Simulation summary

- ScAlO₃ (R3̄c), at a pressure of 20 GPa: rigid-ion Morse (force field) V/N 9.0 Å^3/atom [experiment: ScAlO3 (Pnma) at ambient pressure: volume = 9.30 Å³/atom (293 K, diffraction)]